First-principles data

HfPb3Se9Ti2 (space group Cmmm) by rSCAN => density of states within about 0.4 eV of the Fermi energy 0.257 states/eV per atom
Bi2LaLi3 (space group P-3m1), (0001) in-plane biaxial strain of -2% by PBE+D3(BJ) => calculated band-gap energy 0.00 eV
face-centered cubic Nb by PBEsol => calculated density 8.534 g/cm3, mean distance to the closest neighbouring atom 2.946 Å, cell length a 4.166 Å, mean distance d_avg of the 12 nearest atoms from the Nb site 2.946 Å; vs measured: Nb (Im-3m): density = 8.55 g/cm³ (annealed sheet)
ordered RuGe0.75Sn0.25 (space group R3), (0001) in-plane biaxial strain of +2.4% by PBEsol => mean atomic volume 15.3 Å³ per atom
Li3InAs2Mo2O14 (space group P-1) by MACE-MPA-0 (machine-learned potential) => lowest zone-center optical phonon frequency (negative if imaginary) 61.80 1/cm
AsCl3I3Sb (space group P3) by RPBE+D3 (remark: doubtful) => harmonic mean of the directional hole effective masses 1.996 m_0
Zn3S2Se (space group I-4m2) by PBEsol => lowest zone-center optical phonon frequency (negative if imaginary) 71.46 1/cm
alpha-Ge3N4, (0001) in-plane biaxial strain of -1.6% by PBEsol => harmonic mean of the directional hole effective masses 1.446 m_0
Ba2Co3LaO7 (space group Pmmm) by PBEsol => mean atomic volume 13.2 Å³ per atom
NbO4Y (space group P-4m2) by GW (G0W0 from PBE) => calculated band-gap energy 2.87 eV; vs measured: NbO4Y (monoclinic fergusonite, C2/c): band gap = 4.56 eV (powder, 300 K, diffuse reflectance)
Mn2NiZn (space group P4/mmm), uniaxially strained by +2% along [100] by PET-OMat-S (machine-learned potential) => strain-induced change in total energy 0.607 meV per atom, axial stress under uniaxial loading (tensile positive) 0.682 GPa
CPbSnTi (space group P3m1), 4 GPa by LDA => net magnetization 0.07 Bohr magnetons per atom